First-principles data

PBEsol predicts that TiPt2Ge3 (space group Pm) has a longitudinal wave speed c_L in a polycrystal of 4.097 km/s, a polycrystalline transverse sound velocity of 1.969 km/s and a Debye temperature from elastic constants of 258.8 K. PET-OMat-S (machine-learned potential) predicts that V6CN5 (space group P-3m1) has an atomic volume of 9 A^3/atom. rVV10 predicts that Zr3Ti3Te4 (space group Amm2) (uniaxially strained by +1% along [100]) (remark: without LO-TO splitting) has a top zone-centre optical mode of 235 cm⁻¹. AM05 gives LaAu2AgAl2 (space group P-3m1) an average DOS within approximately ±0.2 eV of the Fermi level of 0.516 states/eV per atom. PBEsol gives NbS (space group P-6m2) (+2% biaxial strain in the (10-10) plane) a min. optical phonon freq. at Γ (imag. as negative) of 343.6 cm⁻¹. PBEsol predicts that SrZnInGa2 (space group C2) has an average DOS within approximately ±0.4 eV of the Fermi level of 0.306 states/eV per atom. r2SCAN+D3(BJ) gives HfSnPtSe6 (space group R3) a min. optical phonon freq. at Γ (imag. as negative) of 23.62 cm⁻¹. r2SCAN-L gives In3BN2P2 (space group P-4m2) an atomic volume of 17 A^3/atom. r2SCAN gives LiLu2TaO6 (space group P21/c) (with the lattice vectors of LiLa2TaO6) a min. optical phonon freq. at Γ (imag. as negative) of -76.99 cm⁻¹, a ⟨ε_∞⟩ of 4.029 and a static refractive index n(0) averaged over directions of 2.007. PBEsol gives AgZn2AlS4 (space group I-42m) an elastic constant C33 of 99.55 GPa, an elastic constant C44 of 38.24 GPa, a Γ-point frequency of the computational cell's topmost phonon branch of 441.3 cm⁻¹, a ν_VRH of 0.338, a longitudinal wave speed c_L in a polycrystal of 5.288 km/s and a polycrystalline transverse sound velocity of 2.616 km/s. MACE-MPA-0 (machine-learned potential) gives Nb2Ga3Pd3 (space group C222) (remark: doubtful: it relaxed to a cell whose proportions differ from the given one's by over 8%) an atomic volume of 16 A^3/atom. HSE06 predicts that NbRhSi (space group F-43m) has a calculated smallest direct gap of 1.543 eV. r2SCAN+SOC gives NaCuC2 (space group P4/mmm) an E_form of 0.2 eV/atom. r2SCAN predicts that Ti3C2N (space group P-3m1) (uniaxially strained by +1.6% along [1-100]) has an average DOS within approximately ±0.2 eV of the Fermi level of 0.223 states/eV per atom, an energy difference ΔE with respect to the unstrained lattice of 3.871 meV per atom and a stress along the uniaxial loading direction (positive for tension) of 7.807 GPa. PBEsol+SOC gives fluorite-type AuIn2 (uniaxially strained by +1.6% along [111]) a min. optical phonon freq. at Γ (imag. as negative) of 116.9 cm⁻¹. HSE06 predicts that Ni2AuAg3 (space group P4/mmm) has a net magnetization of 0.4 μB per atom. SCAN0 gives Mg4ZnS3Se2 (space group R3m) ((0001) plane strained biaxially by +1%, remaining dimensions unchanged) a calculated electronic band gap of 4.2 eV. HSE06 gives SiGe (space group P-3m1) (ε_biax = +0.75% in the (0001) plane) a lattice parameter a of 3.936 Å, a lattice parameter c of 6.441 Å, a crystallographic density D_x of 3.870 g/cc, a nearest-neighbor distance averaged over all atoms of 2.404 Å, a shortest Ge nearest-neighbour distance of 2.416 Å and a maximum first-shell Ge–neighbour separation r_max of 2.431 Å. r2SCAN gives Ruddlesden-Popper Ba2ZrO4 (under 6 GPa pressure) a lattice parameter a of 4.134 Å, a lattice parameter c of 13.26 Å, a crystallographic density D_x of 6.301 g/cc, a nearest-neighbor distance averaged over all atoms of 2.219 Å, a shortest Zr nearest-neighbour distance of 2.067 Å and a maximum first-shell Zr–neighbour separation r_max of 2.106 Å. Experiment gives Ba2ZrO4 (I4/mmm) at ambient pressure a = 4.205, c = 13.587 Å (diffraction). optB86b-vdW gives Ag3Te (space group Pm-3m) an average DOS within approximately ±0.2 eV of the Fermi level of 0.229 states/eV per atom and a mean magnitude of the group velocity on the Fermi surface of 10.46 10⁵ m/s. r2SCAN gives MgY2Ag (space group Fm-3m) an average DOS within approximately ±0.2 eV of the Fermi level of 0.911 states/eV per atom, a mean magnitude of the group velocity on the Fermi surface of 3.646 10⁵ m/s, a Voigt–Reuss–Hill shear modulus of 22.80 GPa, a polycrystalline Young's modulus (Hill) of 60.11 GPa, an elastic constant C11 of 72.78 GPa and an elastic constant C12 of 46.22 GPa. HSE06 gives LiRbHgTe (space group F-43m) a calculated smallest direct gap of 1.930 eV and a median photon energy of the optical transitions of 3.720 eV. HSE06 predicts that magnetite (Fe3O4) has an average DOS within approximately ±0.4 eV of the Fermi level of 0.227 states/eV per atom and a spin polarization near E_F of -100 %. PBEsol predicts that Sc3Pt2In (space group P4/mmm) has a ρλ product along [001] of 11.83 10⁻¹⁶ Ω m². PET-OMat-S+D3(BJ) (machine-learned potential) predicts that Ba4SbBr5 (space group Immm) has an E_form of -2.1 eV/atom. evGW0@PBEsol predicts that 6H-SiC (space group P63mc) (+0.8% biaxial strain in the (0001) plane) has a calculated smallest direct gap of 4.150 eV. Experiment gives unstrained SiC (cubic, F-43m) a smallest direct gap of 6.0 eV (300 K). PBEsol gives MgHgZn3Te5 (space group R3m) a min. optical phonon freq. at Γ (imag. as negative) of 21.57 cm⁻¹ and a basal-plane (⊥ c) lattice thermal conductivity at T = 300 K of 3.368 W/m·K. PBEsol gives MgGa2SnN4 (space group Pmm2) a calculated electronic band gap of 0.5 eV. PET-OMat-S (machine-learned potential) gives ZnInAsSe (space group R3m) an elastic constant C44 of 21.39 GPa, a ν_VRH of 0.290, a longitudinal wave speed c_L in a polycrystal of 3.988 km/s, a polycrystalline transverse sound velocity of 2.168 km/s and a Debye temperature from elastic constants of 240.4 K. optB88-vdW gives CaAgAuIn (space group F-43m) an atomic volume of 22 A^3/atom. LDA gives CaCuSiGe2 (space group I4mm) (remark: doubtful: it includes the strain energy of another functional's geometry) an E_form of -0.3 eV/atom. LDA gives Al8P7As (space group P3m1) (remark: doubtful: it includes the strain energy of another functional's geometry) an E_form of -0.6 eV/atom.